Compound  Space group  Functional  Result  expt.
scheelite LiLuF4  -  DFT (r2SCAN)  calculated density 6.20 g/cm³; E_hull (compound itself excluded from the hull) -21 meV atom⁻¹; atomization energy per atom 5.55 eV per atom  density = 6.186 g/cm³ (scheelite, 300 K)
AgFeS2  Pmc21  r2SCAN+rVV10  calculated density 4.63 g/cm³; atomization energy per atom 3.97 eV per atom  AgFeS2 (chalcopyrite, I-42d): density = 4.53 g/cm³
TiFeSi  Pnma  DFT (r2SCAN)  volume 13 A^3/atom  TiFeSi (Ima2): volume = 13.23 Å³/atom (diffraction)
TaNiSi  Pnma  DFT (r2SCAN)  magnetization M 0.0 μB per atom  -
YBi2O4Cl  P4/mmm  DFT (r2SCAN)  calculated density 7.52 g/cm³; E_hull (compound itself excluded from the hull) -78 meV atom⁻¹; atomization energy per atom 4.90 eV per atom  -
antifluorite Mg2Pb  -  hybrid DFT (HSE06)  computed VBM–CBM gap 0.2 eV  -
Sr2NiH4  C2/c  DFT (r2SCAN)  E_f -0.5 eV per atom  -
lautite (CuAsS)  Pnma  DFT (r2SCAN)  calculated density 4.90 g/cm³; E_hull (compound itself excluded from the hull) -14 meV atom⁻¹; atomization energy per atom 3.47 eV per atom  CuAsS (lautite, Pna21): density = 4.9 g/cm³
VOF  P41212  DFT (r2SCAN)  calculated density 4.36 g/cm³; E_hull (compound itself excluded from the hull) 30 meV atom⁻¹; atomization energy per atom 5.74 eV per atom  VOF (rutile, P42/mnm): density = 4.46 g/cm³ (directly observed density)
CoI2  Pnnm  r2SCAN+U+rVV10  calculated density 5.69 g/cm³; E_hull (compound itself excluded from the hull) 67 meV atom⁻¹  CoI2 (P-3m1): density = 5.68 g/cm³ (288 to 298 K)
SrNi12  I4/mmm  DFT (r2SCAN)  calculated density 8.24 g/cm³; E_hull (compound itself excluded from the hull) 71 meV atom⁻¹; atomization energy per atom 4.37 eV per atom; total DOS at the Fermi energy 1.26 per eV per atom  -
SiClF3  R3m  DFT (r2SCAN)  volume 22 A^3/atom  -